Compound	Space group	System	Functional	Remark	Calculated VBM–CBM gap [eV]	measured
6H-ZnS	-	-	HSE06@PBE	-	3.2	band gap = 3.84 eV (6H)
Al2 I2 P2 Zn1	No. 160	-	LDA	-	0.0	-
Ba2SnGeS4	-	sheet	GLLB-SC	-	1.0	-
Cs2 F6 Sn1	No. 164	-	PBE	-	5.8	-
Al2 Ga1 P3	No. 9	-	LDA	-	1.5	-
Zn2HfSiO6	R3	-	HSE06@PBE	-	5.4	-
rhombohedral β-CuCNS	-	-	PBEsol	-	2.1	band gap = 3.6 eV (beta, hexagonal (rhombohedral), powder, UV-visible absorption)
bcc In	-	-2% [111] uniaxial strain	MS2	-	0.0	unstrained In (I4/mmm): band gap = 0 eV (a metal, no gap)
S6 Sn2 Zr1	-	isolated sheet	r²SCAN	-	1.3	-
HfSnO4	P21/c	+3% uniaxial strain along [001], other dimensions held	PBEsol	-	2.3	-
Tl3AsO3	R3m	-	HSE06	-	1.9	-
orthorhombic perovskite CdSnO3	-	-	PBE+D3(BJ)	-	0.6	band gap = 3.0 eV (powder)
Al1 C2 Ge1 Ta4	No. 187	-	SCAN	-	0.0	-
ordered Hf0.5Ti0.5SeTe	-	isolated sheet, uniaxial ε = +1% along the shortest lattice translation	PBEsol	-	0.0	-
3C-SiC	No. 216	(111) biaxial strain, ε = +1%	GW (G0W0@PBE)	-	2.1	unstrained SiC (β (cubic, 3C), F-43m): band gap = 2.3 eV
GeHf2O6	C2	-	HSE06	-	5.9	-
cubic Sr2MgMoO6	-	P = 7.5 GPa	PBE0@PBE	-	4.6	Sr2MgMoO6 (I4/m) at ambient pressure: band gap = 2.7 eV (powder, diffuse reflectance)
Ge1 Si5 W3	No. 8	+3% [010] uniaxial strain	r²SCAN	-	0.0	-
Hf1 O6 Si2	No. 5	-	PBE	-	5.1	-
perovskite RbMnF3	-	+1% [110] uniaxial strain	LDA	-	2.3	-
P4S5	P21/m	-	rev-vdW-DF2	-	2.1	-
Ba2 O6 Sn1 Ti1	No. 225	-	SCAN	-	3.5	-
LuAgZnP2	P3m1	-	GW (G0W0@PBE)	doubtful	0.7	-
ZnNi3O4	R-3m	-	PBE0	-	4.6	-
ordered GaP0.5As0.5	No. 8	-3% biaxial strain in (100), no Poisson relaxation	HSE06@PBE	-	1.6	unstrained GaP0.5As0.5 (alloy, F-43m): band gap = 2.0 eV (300 K)
C1 W1	No. 160	(0001) biaxial strain, ε = -1.2%	vdW-DF-C09	-	0.0	unstrained C1 W1 (P-6m2): band gap = 0 eV (a metal, no gap)
Bi1 Hf2 K1 O6	No. 38	(001) biaxial strain, ε = +1.5%	HSE06@PBE	-	4.9	-
delafossite CuRhO2	R-3m	+3.6% biaxial strain in the (0001) plane	SCAN	-	1.0	unstrained CuRhO2 (3-layer polytype, R-3m): band gap = 1.9 eV (powder, absorption edge in diffuse reflectance)
Mo2 Rh3	No. 164	P = 20 GPa	WC	-	0.0	-
As2 W1	No. 12	-	PBE	-	0.0	-
Ag1 H2 Li1 O2	No. 6	P = 8 GPa	PBEsol	-	0.0	-
Ir2 Si3	No. 164	-	PW91	-	0.0	-